DFT results

Within HSE03, S$_2$SnZn (Pm) (ε_[100] = +2%, uniaxial) (remark: doubtful: the step to a band edge, which was taken from another method's bands, may not hold here) is found to have a theoretical smallest direct gap of 0.491 eV.
N$_5$TaTi$_4$ (Immm) was studied in SevenNet-0 (machine-learned potential), where its shear modulus (Hill average) equals 119.9 GPa, its Young's modulus (Hill average) equals 317.4 GPa, its Poisson's ratio (Hill average) equals 0.324, its longitudinal speed of sound in a polycrystal equals 7.867 km/s, its transverse speed of sound in a polycrystal equals 4.017 km/s and its elastic Debye temperature equals 624.3 K.
Within GGA-PBEsol, BiCuLi (F-43m) is found to have a density of states within about 0.2 eV of the Fermi level of 0.445 states/eV per atom and a mean Fermi velocity of 7.491 10⁵ m/s.
MgCd7O8 (R3m) was studied in GGA-PBEsol (remark: doubtful: it includes the strain energy of another functional's geometry), where its energy of formation equals -1.2 eV/atom.
A 2D sheet of tin monoselenide (SnSe) was studied in GGA-PBEsol (remark: without LO-TO splitting), where its top optical phonon equals 197 cm-1.
willemite-II Si3N4 (I-43d) was studied in PBE+D4, where its theoretical band gap equals 4.0 eV. In experiments on Si3N4 (amorphous), the band gap is 5.0 eV (stoichiometric).
Within PET-OMat-S (machine-learned potential), C$_4$VZr$_3$ (Pm-3m) is found to have a volume of 12 Å³/atom.
zinc-blende iron mononitride (ε_[110] = +0.8%, uniaxial) was studied in GGA-PBE, where its volume equals 9 Å³/atom. Measurements on unstrained FeN (F-43m) find a volume of 9.99 Å³/atom (diffraction).
CoSi (Fm-3m) was studied in GGA-PBEsol, where its density of states within about 0.2 eV of the Fermi level equals 0.717 states/eV per atom, its mean Fermi velocity equals 4.451 10⁵ m/s and its energy relative to the P213 structure equals 760.8 meV/atom.
AgGa$_2$ (P4/mmm) was studied in PET-OMat-S (machine-learned potential) (remark: without LO-TO splitting), where its top optical phonon equals 219 cm-1.
Ge$_2$SbTe$_5$Y (P3m1) was studied in LDA, where its hole mass (harmonic mean over directions) equals 0.114 m_e.
An isolated sheet of GeBiSbTe₄ (-0.5% in-plane biaxial strain) was studied in HSE06@PBE, where its theoretical band gap equals 0.8 eV.
CIn$_2$Mn$_6$N (P4/mmm) ((001) plane strained biaxially by -1.5%) was studied in GGA-PBEsol (remark: doubtful), where its energy relative to the unstrained cell equals 8.737 meV/atom.
Within optB88-vdW, TiPtS4 (P-3m1) is found to have a bulk modulus of 46 GPa.
β′-AgZn (Pm-3m) was studied in GGA-PBEsol, where its lattice constant a equals 3.115 Å, its density equals 9.520 g/cm³, its mean distance to the nearest neighbour equals 2.698 Å, its shortest distance from Ag to its first shell of neighbours equals 2.698 Å and its longest distance from Ag to its first shell of neighbours equals 2.698 Å. Experimentally, AgZn (Pm-3m) has a = 3.162 Å (CsCl type (B2)).
ordered Hf$_{0.75}$Zr$_{0.25}$O$_2$ (P-4m2) was studied in GW (G0W0 from PBE), where its theoretical band gap equals 6.1 eV.